Computed values

When an ultrathin sheet of PtSSe (biaxial strain ε∥ = +3%) is calculated with PBE, the strain energy per atom is 19.80 meV atom⁻¹ and the average in-plane stress σ2D (+ tensile, − compressive) is 2.745 N/m. When CsSnClI2 in #47 is calculated with HSE06, the theoretical lowest direct bandgap is 2.313 eV. We ran r2SCAN on InAl2As3 in P3m1 and found that its theoretical lowest direct bandgap is 1.377 eV. When SnSiO4 in #4 ((010)-plane biaxial strain: +0.5%) is calculated with PBEsol, the strain energy per atom is -0.044 meV atom⁻¹ and the average in-plane normal stress (+ tensile, − compressive) is 0.257 GPa. When YSc4N5 in C2/m (+2% biaxial strain in the (001) plane) is calculated with LDA, the strain energy per atom is 13.30 meV atom⁻¹ and the average in-plane normal stress (+ tensile, − compressive) is 8.762 GPa. When A15 V3As in Pm-3n is calculated with LDA (remark: without LO-TO splitting), the highest optical phonon frequency at Γ is 310 cm⁻¹. We ran PBEsol on an ultrathin sheet of HfVS4 (uniaxial ΔL/L0 = -0.8% along the in-plane direction orthogonal to a shortest lattice vector) and found that its transverse in-plane strain ε_trans is 0.107 %. We ran PET-OMat-S (machine-learned potential) on β-tin Ge in #141 and found that its lowest optical phonon frequency at Γ (imaginary shown as negative) is 91.56 cm⁻¹. We ran PBEsol on Sr2Cu3O4I2 in I4/mmm and found that its formation energy from the elements is -1.4 eV per atom. When Te3MoO12 in #83 is calculated with r2SCAN, the conduction-band effective mass is 0.73 m0. When Sc2Ge2Te5 in #164 ((10-10)-plane biaxial strain: +1.6%) is calculated with rev-vdW-DF2, the strain energy per atom is 2.963 meV atom⁻¹ and the average in-plane normal stress (+ tensile, − compressive) is 1.030 GPa. We ran PBEsol on MgCdNF in P3m1 (+1.5% biaxial strain in the (0001) plane) and found that its lowest optical phonon frequency at Γ (imaginary shown as negative) is 73.67 cm⁻¹. We ran LDA on Hf2ZrSe4Te2 in #156 and found that its DOS near EF (about ±0.2 eV) is 0.201 states/eV per atom. We ran PBEsol on ZrRuN2 in #166 (10 GPa) and found that its theoretical band gap is 0.5 eV. When monoclinic BaBiO3 in #12 (biaxially strained by +3% in the (100) plane, cell otherwise fixed) is calculated with PBE+D3(BJ), the DOS near EF (about ±0.2 eV) is 0.051 states/eV per atom, the strain energy per atom is 23.01 meV atom⁻¹ and the average in-plane normal stress (+ tensile, − compressive) is 6.621 GPa. When ScGaTa2O8 in Imm2 is calculated with PBE, the density ρ is 7.139 g cm⁻³, the mean nearest-neighbour distance is 1.987 Å, the unit-cell parameter a is 6.686 Å, the b-axis lattice constant is 6.753 Å, the lattice parameter c is 6.229 Å and the average Ga-site bond length (6 nearest neighbors) is 2.039 Å. We ran PBE on Co3InN in #221 and found that its unit-cell parameter a is 3.853 Å, its density ρ is 8.874 g cm⁻³, its mean nearest-neighbour distance is 2.086 Å, its shortest N–neighbor distance in the first coordination shell is 1.926 Å and its maximum first-shell N–neighbour separation r_max is 1.926 Å. In the lab, it shows a = 3.854 Å (powder diffraction). When WVS4 in #164 ((0001)-plane biaxial strain: +1%) is calculated with PBE+D3(BJ), the unit-cell parameter a is 3.178 Å, the lattice parameter c is 23.60 Å, the density ρ is 5.842 g cm⁻³, the mean nearest-neighbour distance is 2.381 Å, the shortest S–neighbor distance in the first coordination shell is 2.348 Å and the maximum first-shell S–neighbour separation r_max is 2.412 Å. When Pb9Si7 in Cm is calculated with PET-MAD-S 1.6 (machine-learned potential) (remark: without LO-TO splitting), the highest optical phonon frequency at Γ is 400 cm⁻¹. We ran PBEsol on CoNiGeSi in #99 and found that its cell volume per atom is 12 Å³/atom. When a sheet of In2SbAsSe3Te3 is calculated with PBEsol, the CBM depth below vacuum is 5.0 eV. We ran PBEsol on NbMnB4 in #47 and found that its unit-cell parameter a is 3.047 Å, its b-axis lattice constant is 3.165 Å, its lattice parameter c is 5.206 Å, its density ρ is 6.321 g cm⁻³, its mean nearest-neighbour distance is 1.921 Å and its shortest Mn–neighbor distance in the first coordination shell is 2.316 Å. When In4NP3 in #160 (ε = -3% along [1-100], all other strain components zero) is calculated with PBEsol+D3(BJ), the theoretical band gap is 0.0 eV. When PdNiSi2 in #4 ((010)-plane biaxial strain: -0.5%) is calculated with PBE, the theoretical band gap is 0.0 eV.